Calculated properties

Measurements on ZnCu (Pm-3m) find a volume of 12.77 Å³/atom (diffraction). When ZnCu (Pmma) is calculated with PBE, the volume per atom is 13.0 A^3/atom.
We ran non-SCC DFTB (tight binding) on beta-cristobalite SiO₂ (Fd3̄m) (-1% (111) biaxial strain) and found that its strain energy is 3.016 meV/atom and its ⟨σ∥⟩ (tension positive) is -2.994 GPa.
When Cd1 Mo1 O6 Te1 (P4̄2₁m) (-4.5% (001) biaxial strain, out-of-plane dimension fixed) is calculated with rev-vdW-DF2, the strain energy is 40.44 meV/atom and the ⟨σ∥⟩ (tension positive) is -10.95 GPa.
When cubic BaZrO3 (Pm-3m) (-0.8% uniaxial strain along [110]) is calculated with PBEsol, the strain energy is 0.747 meV/atom and the uniaxial tensile stress (negative in compression) is -1.901 GPa.
When Al2 N5 Sc2 Y1 (R3̄m) is calculated with PBEsol, the volumetric mass density is 4.724 g/cm^3, the mean distance to the closest neighbouring atom is 2.172 angstrom, the unit-cell parameter a is 3.123 angstrom, the unit-cell parameter c is 37.80 angstrom and the average Al-site bond length (6 nearest neighbors) is 2.122 angstrom.
When Mo1 N2 O2 Ti1 (C2/m) is calculated with GLLB-SC (remark: doubtful), the me* is 1.27 m0.
When Au1 La2 Mn3 Si4 (P4̄m2) (+1.5% (001) biaxial strain) is calculated with LDA (remark: doubtful), the mean density of states in a window of roughly ±0.2 eV centred on EF is 0.886 states/eV per atom, the highest spin magnetic moment among all atomic sites is 2.622 μ_B and the strain energy is 2.984 meV/atom.
We ran PBE on Ca1 Ir2 Mn5 (Amm2) and found that its mean density of states in a window of roughly ±0.2 eV centred on EF is 1.039 states/eV per atom, its spin polarization P close to the Fermi level is -3.12 % and its highest spin magnetic moment among all atomic sites is 3.557 μ_B.
We ran PBEsol on ordered In₀.₂₅Al₀.₇₅N (P3m1) (-1.2% [0001] uniaxial strain) and found that its strain energy is 1.593 meV/atom and its uniaxial tensile stress (negative in compression) is -3.514 GPa.
We ran PBE on ordered ZnSe₀.₅Te₀.₅ (Pm) (-2.25% (001) biaxial strain) and found that its me* is 0.10 m0.
We ran LDA on B5 N8 Sc3 (P3m1) and found that its mean density of states in a window of roughly ±0.4 eV centred on EF is 0.279 states/eV per atom.
We ran PET-OMAD-S (machine-learned potential) on Cu1 Ga1 Te2 (R3̄m) and found that its volume per atom is 21.8 A^3/atom.